Computed values

crystal  symmetry  lab value  method  remark  average volume per atom [A^3/atom]
strontium aluminum germanide (Sr<sub>3</sub>Al<sub>2</sub>Ge<sub>4</sub>)  C2/m, no. 12  -  DFT (r2SCAN)  -  25
calcium magnesium copper selenide (CaMg<sub>3</sub>CuSe<sub>5</sub>)  Imm2, no. 44  -  PET-MAD-S 1.6 (machine-learned potential)  -  21
NiZr  I4/mmm  NiZr (Cmcm): volume 16.65 Å³/atom (diffraction)  DFT (PBEsol)  -  16
ZrCl<sub>2</sub>Br<sub>2</sub>  P2/c, no. 13  -  BEEF-vdW  -  34
zirconium nickel silicide (ZrNi<sub>2</sub>Si)  P6<sub>3</sub>/mmc, no. 194  -  DFT (PBEsol)  -  14
molybdenum carbide (Mo<sub>6</sub>C<sub>5</sub>)  C2/m, no. 12  -  DFT (PBEsol)  -  11
ScLaH<sub>2</sub>I<sub>4</sub>  C2/m, no. 12  -  rVV10  -  27
Ca2LaYAl4Si4  C2/m  -  hybrid DFT (HSE06)  -  22
Nb<sub>2</sub>RuCo<sub>3</sub> intermetallic  P6<sub>3</sub>/mmc, no. 194  -  DFT (r2SCAN)  -  14
VFe<sub>2</sub>Pd<sub>2</sub>Pt<sub>4</sub> intermetallic  Cm, no. 8  -  DFT (PBEsol)  doubtful  14
Ca<sub>8</sub>PN<sub>4</sub>  F-43m, no. 216  -  DFT (PBEsol)  -  22
manganese palladium sulfide (MnPdS<sub>2</sub>)  R-3m, no. 166  -  DFT (PBEsol)  -  15
copper zinc cadmium oxide (Cu<sub>4</sub>ZnCdO<sub>8</sub>)  F-43m, no. 216  -  DFT (r2SCAN)  -  11
Y3Pd2Mg  P4/mmm  -  DFT (r2SCAN)  -  24
Mg3Y2Au4  P-3m1  -  DFT (PBEsol)  -  20
Lu2VBiO8  I-4  -  DFT (PBEsol)  -  12
Ta6SnPb  F4132  -  DFT (r2SCAN)  -  19
Mg2Au3Cu  Cmmm  -  DFT (PBEsol)  -  16
hafnium selenide (Hf<sub>2</sub>Se<sub>3</sub>)  C2/c, no. 15  -  DFT (PBEsol)  -  22
SrPtGe  P213  -  PET-MAD-S 1.6 (machine-learned potential)  -  24
cesium lithium titanium telluride (Cs<sub>2</sub>Li<sub>2</sub>TiTe<sub>4</sub>)  P2, no. 3  -  PET-MAD-S 1.6 (machine-learned potential)  -  37
NiCu3Al4  Cmmm  -  MACE-MPA-0 (machine-learned potential)  -  13
Ir<sub>4</sub>In<sub>3</sub>Sn<sub>3</sub> intermetallic  P2/m, no. 10  -  hybrid DFT (HSE06)  -  19
Al<sub>3</sub>NiPtPdZr<sub>3</sub>  P-6, no. 174  -  MACE-MPA-0 (machine-learned potential)  -  17
Te<sub>3</sub>SeO<sub>8</sub>  Pm, no. 6  Te3SeO8 (P-1): volume 14.64 Å³/atom (diffraction)  rev-vdW-DF2  -  15
Hf<sub>2</sub>Zr<sub>4</sub>CoIn<sub>2</sub> intermetallic  Amm2, no. 38  -  DFT (PBEsol)  -  21
CaYAuGe  F-43m  -  DFT (r2SCAN)  -  23
GaSiSn<sub>2</sub>Bi<sub>2</sub>  Pm, no. 6  -  DFT (r2SCAN)  -  27
Zr3S2Se4  R3  -  rev-vdW-DF2  -  24
Sr<sub>4</sub>Mg<sub>3</sub>Zn<sub>2</sub> intermetallic  C2/m, no. 12  -  DFT (PBEsol)  -  32
zinc tungsten oxide (ZnWO<sub>4</sub>)  P2<sub>1</sub>/c, no. 14  ZnWO4 (P2/c): volume 11.03 Å³/atom (diffraction)  r²SCAN+rVV10  -  11
BiGa<sub>2</sub>Ir<sub>4</sub>Nb<sub>4</sub>Sb  I-4, no. 82  -  PBE0  -  19